Sr2NiH4 (C2/m, monoclinic)
functional: DD-r2SCANH with spin-orbit coupling
E_g^dir − E_g (DD-r2SCANH): 0.08 eV

α-TiNI
functional: r2SCAN+D3
vacuum potential step across an isolated monolayer: 0.00 eV

V6PdHg (Pm-3, cubic)
functional: DFT (r2SCAN)
largest atom-resolved magnetic moment: 1.13 μB
magnetisation μ_0M: 0.00 T
abs((N_↑ − N_↓)/(N_↑ + N_↓)) at E_F: 0.0 %
FM stabilisation energy against the most favourable competing order: -43 meV per magnetic atom

TlCuMnSe2 (I-4m2, tetragonal)
functional: DFT (r2SCAN)
calculated band gap E_g: 1.24 eV

EuRu2Ge2 (I4/mmm)
functional: DFT (r2SCAN)
magnetic moment per atom: 1.39 Bohr magnetons per atom

Pb2GeSiO6 (Pmn21)
functional: DFT (r2SCAN)
volume per atom: 16.4 Å3/atom

Ni5SiO8 (P-31m, trigonal)
functional: r2SCAN+U
remark: the magnetic order is undecided
largest atom-resolved magnetic moment: 1.51 μB
magnetisation μ_0M: 0.63 T
abs((N_↑ − N_↓)/(N_↑ + N_↓)) at E_F: 100 %
FM stabilisation energy against the most favourable competing order: 0.3 meV per magnetic atom

LaThTe2Cl3 (Cmcm, orthorhombic)
functional: hybrid DFT (HSE06)
calculated band gap E_g: 0.09 eV

SiH3Cl (P2_1/c, monoclinic)
functional: r2SCAN+D4
calculated density: 1.36 g/cm^3
energy above the convex hull of competing phases: -6 meV/atom

Ag5Au3Hg4P8 (P2/m, monoclinic)
functional: r2SCAN+rVV10
compression modulus: 72 GPa

La2CuNiO6 (C2/m, monoclinic)
functional: r2SCAN+U
calculated band gap E_g: 0.00 eV

Th2IrCl2 (P-3m1, trigonal)
functional: r2SCAN+rVV10, from the Fermi surface
mean free-carrier plasma frequency ω_pl: 2.53 eV

BaCu2(BO3)2 (I4/mcm)
functional: a test of r2SCAN's magnetic order (no splitting calculated)
average altermagnetic spin splitting (HSE06): 0.000 eV

FeOs2O6 (C2/m, monoclinic)
functional: r2SCAN+U
G: 122 GPa
Young's modulus of elasticity: 310 GPa

CuTiS2 (R3m, rhombohedral)
functional: r2SCAN+rVV10
heat of formation: -1.13 eV per atom

Dy3PtAl3Si2 (P-62m, hexagonal)
functional: DFT (PBE)
calculated density: 7.79 g/cm^3
electronic density of states at the Fermi level N(E_F): 0.42 per eV per atom

Na2HgPb (F-43m, cubic)
functional: DFT (r2SCAN)
magnetic moment per atom: 0.00 Bohr magnetons per atom

RhO (P42/mmc)
functional: DFT (r2SCAN)
remark: the magnetic order is undecided
largest atom-resolved magnetic moment: 0.12 μB
magnetisation μ_0M: 0.08 T
abs((N_↑ − N_↓)/(N_↑ + N_↓)) at E_F: 6 %
FM stabilisation energy against the most favourable competing order: 0.7 meV per magnetic atom

BeMnCl4 (I-4, tetragonal)
functional: r2SCAN+U+rVV10
volume per atom: 23.5 Å3/atom

PrFeO3 (Pnma)
functional: hybrid DFT (HSE06)
remark: 4f levels left out
calculated minimum direct energy gap: 3.64 eV
measured: smallest direct gap = 2.08 eV (powder, diffuse reflectance)

FeF3 (Pm-3m)
functional: r2SCAN+U fit to orders
spin-wave bandwidth from exchange constants fitted to magnetic orderings: 68 meV
paramagnetic Curie temperature θ_p by total-energy mapping of magnetic orders: -718 K
magnon velocity from energy mapping: 22.6 km s⁻¹
mean-field Néel temperature T_N from energy mapping: 658 K
measured: FeF3 (R-3c): Curie-Weiss temperature = -610 K (crystalline)

monoclinic WO2 (P21/c)
functional: DFT (r2SCAN)
volume per atom: 11.1 Å3/atom
measured: volume = 11.09 Å³/atom (diffraction)

RuP4 (C2/c, monoclinic)
functional: r2SCAN+rVV10
calculated density: 4.83 g/cm^3
energy above the convex hull of competing phases: 44 meV/atom
atomisation energy per atom: 4.67 eV per atom
measured: RuP4 (r (CdP4 type), P21/c): density = 4.86 g/cm³ (298 K, X-ray density)

Cu2ZnCl4 (I-42m, tetragonal)
functional: r2SCAN+rVV10
magnetic moment per atom: 0.00 Bohr magnetons per atom